With PET-MAD-S 1.6 (machine-learned potential), we obtain for Cd2ZnS2Se [I-4m2] an atomic volume of 24.3 Å3/atom.

In experiments on unstrained GaAs (F-43m), the hole mass is 0.5 m_e (averaged). Calculations on zinc-blende GaAs [F-43m] (+1.5% shear strain between [110] and [001]) with mBJ yield an orientationally averaged effective hole mass (harmonic average) of 0.186 m_0.

Calculations on rock-salt ScS [Fm-3m] (+1.5% uniaxial strain along [110]) with PBE yield a density of states within about 0.2 eV of the Fermi energy of 0.545 states/eV per atom, a ⟨vF⟩ of 7.025 10⁵ m/s, an unscreened plasma energy averaged over polarisation directions of 6.439 eV, a (ρλ)_avg over directions of 8.844 10⁻¹⁶ Ω m², an energy relative to the unstrained structure of 1.381 meV/atom and a longitudinal stress in uniaxial tension (+) or compression (−) of 1.664 GPa.

With LDA, we obtain for CoCu2Al [No. 123] (remark: doubtful) a density of states within about 0.2 eV of the Fermi energy of 0.450 states/eV per atom.

Calculations on B2 CuPd [No. 221] with PBE yield a ⟨vF⟩ of 3.892 10⁵ m/s.

Calculations on B3 beryllium telluride with PBEsol yield a static k value of 8.5.

Experiment gives HgAl2Se4 (I-4) a volume of 24.99 Å³/atom (diffraction). Calculations on defect chalcopyrite HgAl2Se4 [I-4] with PBEsol yield an atomic volume of 25.3 Å3/atom.

With PBE, we obtain for LaRu2Si2 [No. 139] an atomic volume of 17.9 Å3/atom.

With GLLB-SC, we obtain for vacancy-ordered double perovskite cesium hexachlorostannate [No. 225] ((001) biaxial strain, ε = -0.5%) an electron band mass of 0.71 m_0.

With PBEsol, we obtain for zinc-blende AlP [F-43m] an atomic volume of 20.4 Å3/atom.

Experiment gives unstrained LaIrSi3 (I4mm) a volume of 17.99 Å³/atom (diffraction). Calculations on LaIrSi3 [No. 107] ((001) biaxial strain, ε = -2%) with r2SCAN yield an atomic volume of 17.7 Å3/atom.

Experimentally, SrS (Fm-3m) has a volume of 27.14 Å³/atom (diffraction). With PET-MAD-S 1.6 (machine-learned potential), we obtain for rocksalt strontium sulfide [No. 225] an atomic volume of 27.7 Å3/atom.

Calculations on copper [No. 225] with PBE yield a density of states within about 0.4 eV of the Fermi energy of 0.341 states/eV per atom.

Calculations on Hf3Be [No. 194] with r2SCAN yield a density of states within about 0.4 eV of the Fermi energy of 0.837 states/eV per atom.

Experiment gives CdS (P63mc) at ambient pressure a hole mass of 0.8 m_e (300 K). With r2SCAN, we obtain for wurtzite CdS [P63mc] (at 4.5 GPa) an orientationally averaged effective hole mass (harmonic average) of 0.387 m_0.

Calculations on yttrium tantalate [No. 141] with PBE yield a bulk modulus B of 127 GPa.